Calculated properties

| crystal | symmetry | system | theory | remark | result | measured |
|---|---|---|---|---|---|---|
| Cu$_2$CrGeSe$_4$ | I$\bar{4}$2m | - | DFT (LDA) | - | electronic DOS in a window of about ±0.2 eV centered on the Fermi energy 0.387 states/eV per atom; spin polarisation near the Fermi level 97.07 %; maximum local spin moment 3.907 μB | - |
| Cd3ZnS3Se | R3m | - | DFT-PBEsol | - | electronic DOS in a window of about ±0.2 eV centered on the Fermi energy 0.129 states/eV per atom | - |
| Co-Ag-Cu compound Co$_3$Ag$_2$Cu$_2$ | C2/m | - | DFT (LDA) | - | electronic DOS in a window of about ±0.2 eV centered on the Fermi energy 0.823 states/eV per atom; spin polarisation near the Fermi level -57.11 %; maximum local spin moment 1.534 μB | - |
| NbSi2O6 | P-31m | on the lattice of NbGe2O6 | TPSS | - | electronic DOS in a window of about ±0.2 eV centered on the Fermi energy 0.643 states/eV per atom | - |
| LaY$_2$RhPd$_2$In$_3$ | Amm2 | - | WC | - | electronic DOS in a window of about ±0.2 eV centered on the Fermi energy 0.732 states/eV per atom | - |
| V$_6$N (vanadium nitride) | P$\bar{3}$1m | - | DFT-r2SCAN | - | electronic DOS in a window of about ±0.2 eV centered on the Fermi energy 1.238 states/eV per atom | - |
| Ti$_2$SiN | R$\bar{3}$m | using the Ti$_2$GeN cell parameters | DFT-PBEsol | - | electronic DOS in a window of about ±0.2 eV centered on the Fermi energy 0.698 states/eV per atom; average v$_F$ 3.936 10⁵ m/s | - |
| Ba$_2$NbMoO$_6$ (barium niobium molybdenum oxide) | Fm$\bar{3}$m | under 20 GPa | DFT-PBEsol | not the ground state; doubtful: the k-mesh, or the interpolation on it, may be too coarse | electronic DOS in a window of about ±0.2 eV centered on the Fermi energy 0.312 states/eV per atom | - |
| PdGeTe$_4$ | P2/m | - | DFT (LDA) | - | electronic DOS in a window of about ±0.2 eV centered on the Fermi energy 0.537 states/eV per atom | - |
| CaGe$_2$P$_2$ | R$\bar{3}$m | biaxially strained by -0.8% in the (0001) plane | DFT-HSE06 | - | electronic DOS in a window of about ±0.2 eV centered on the Fermi energy 0.055 states/eV per atom | - |
| Sn$_2$GePb | I$\bar{4}$2d | - | PBEsol+D3(BJ) | - | electronic DOS in a window of about ±0.2 eV centered on the Fermi energy 0.119 states/eV per atom | - |
| Pd$_7$PbAs$_2$ (palladium lead arsenide) | I4/mmm | - | r2SCAN-L | doubtful | electronic DOS in a window of about ±0.2 eV centered on the Fermi energy 0.473 states/eV per atom | - |
| CoTiAl6 | P-6m2 | on the lattice of CoCuAl6 | SCAN | - | electronic DOS in a window of about ±0.2 eV centered on the Fermi energy 0.366 states/eV per atom | - |
| Ga$_2$Zr$_6$SO | Fm$\bar{3}$m | - | TM | - | electronic DOS in a window of about ±0.2 eV centered on the Fermi energy 0.706 states/eV per atom | - |
| Zr$_2$InN MAX phase | - | biaxially strained by +1.6% in the (0001) plane | r2SCAN+rVV10 | - | electronic DOS in a window of about ±0.2 eV centered on the Fermi energy 0.417 states/eV per atom; half-trace of the in-plane stress tensor (compression negative) 3.830 GPa | - |
| Hf6HgBi2 | P-62m | on the lattice of Hf6ZnBi2 | HSEsol | - | electronic DOS in a window of about ±0.2 eV centered on the Fermi energy 0.407 states/eV per atom | - |
| orthorhombic chromium monoboride | - | - | DFT (LDA) | - | electronic DOS in a window of about ±0.2 eV centered on the Fermi energy 0.678 states/eV per atom; average v$_F$ 3.379 10⁵ m/s | - |
| YPd$_5$Se (yttrium palladium selenide) | P4/mmm | using the YPd$_5$Te cell parameters | DFT-r2SCAN | - | electronic DOS in a window of about ±0.2 eV centered on the Fermi energy 0.524 states/eV per atom | - |
| GaB$_3$N$_2$As$_2$ | P$\bar{6}$m2 | using the AlB$_3$N$_2$As$_2$ cell parameters | vdW-DF3-opt1 | - | electronic DOS in a window of about ±0.2 eV centered on the Fermi energy 0.271 states/eV per atom | - |
| Ta-Nb-W-Ti compound TaNb$_2$W$_4$Ti | R$\bar{3}$m | - | DFT (LDA) | - | electronic DOS in a window of about ±0.2 eV centered on the Fermi energy 0.885 states/eV per atom | - |
| Ta3W2Mo3 | Immm | - | DFT-r2SCAN | - | electronic DOS in a window of about ±0.2 eV centered on the Fermi energy 0.453 states/eV per atom | - |
| Re-Au-Cu compound ReAu$_3$Cu | C2/c | biaxially strained by -2% in the (100) plane | DFT-PBEsol | - | electronic DOS in a window of about ±0.2 eV centered on the Fermi energy 0.828 states/eV per atom; spin polarisation near the Fermi level -1.61 %; maximum local spin moment 0.880 μB; half-trace of the in-plane stress tensor (compression negative) -7.174 GPa | - |
| Pt$_4$GeTe$_5$ | R$\bar{3}$m | - | DFT-HSE06 | - | electronic DOS in a window of about ±0.2 eV centered on the Fermi energy 0.388 states/eV per atom | - |
| antiperovskite tetracobalt nitride | - | biaxially strained by +0.75% in the (001) plane | DFT-PBEsol | - | electronic DOS in a window of about ±0.2 eV centered on the Fermi energy 1.334 states/eV per atom; spin polarisation near the Fermi level -79.98 %; maximum local spin moment 1.920 μB; elastic strain energy 1.501 meV per atom; half-trace of the in-plane stress tensor (compression negative) 3.747 GPa | Co4N (Pm-3m): ordered moment = 1.75 μB (film, for Co, 17 K, polarised neutron reflectivity at 0.5 T) |